Formula, Symmetry, Method, Remark, Formation energy [eV/atom], expt.
RbK₂H₂F, "I4/mmm, no. 139", MS1, -, -1.1, -
Cd3Mg2S4Te, R3m, HSE06, doubtful: it includes the strain energy of another functional's geometry, -0.9, -
HfIr, "P4/mmm, no. 123", r2SCAN, -, -1.0, HfIr (phase not stated): formation enthalpy = -196.1 kJ/mol (crystal structure not reported)
Ti₂Pt₂PbSi, "P4̄m2, no. 115", PBEsol, -, -0.7, -
FrCdICl₂, "P4/mmm, no. 123", LDA+SOC, -, -1.5, -
CaAg₂GeS₄, "I222, no. 23", PBEsol, -, -0.7, -
K3F2Cl, P-3m1, HSE06, -, -2.5, -
Ti₅Mo, "P1̄, no. 2", PBEsol, -, 0.0, -
Sr₂CoIrIn₄, "Amm2, no. 38", PBEsol, -, -0.3, -
ScTiP, "P4/nmm, no. 129", TPSS, -, -1.2, -
yttrium tantalate, "P4/nbm, no. 125", r2SCAN, -, -3.5, "YTaO4 (M' monoclinic, P2/c): formation enthalpy = -2067 kJ/mol (powder, 298 K, oxide melt solution calorimetry with literature oxide enthalpies)"
Na₂Ga₂S₂TeSe, "Pm, no. 6", r2SCAN, -, -0.8, -